Calculated properties

We ran DFT (r2SCAN) on Cu2Ce2LiSi3 in Cmcm and found that its largest atomic moment is 0.98 μB, its magnetisation is 0.00 T, its size of the spin polarisation at Fermi level is 0.0 % and its lead of parallel spins over the best other order is -21 meV per magnetic atom.
When FeCl2·2H2O in Cm is calculated with r²SCAN+U+rVV10, the largest atomic moment is 3.42 μB, the magnetisation is 0.00 T and the lead of parallel spins over the best other order is -31.2 meV per magnetic atom. Experimentally, FeH4(ClO)2 (C2/m) has a saturation moment per atom of 0.4722 μB (in a saturating field, 4 K, static-field magnetization).
We ran DFT (r2SCAN) on AlTaCo2 in Fm-3m and found that its largest atomic moment is 1.18 μB, its magnetisation is 0.45 T, its size of the spin polarisation at Fermi level is 100 % and its lead of parallel spins over the best other order is 126 meV per magnetic atom. Experiment gives it an ordered moment of 0.75 μB (for Co) and a saturation moment per atom of 0.375 μB.
We ran DFT (r2SCAN) on CsCl-type BeCo and found that its largest atomic moment is 0.51 μB, its magnetisation is 0.31 T, its size of the spin polarisation at Fermi level is 64 % and its lead of parallel spins over the best other order is 13.3 meV per magnetic atom.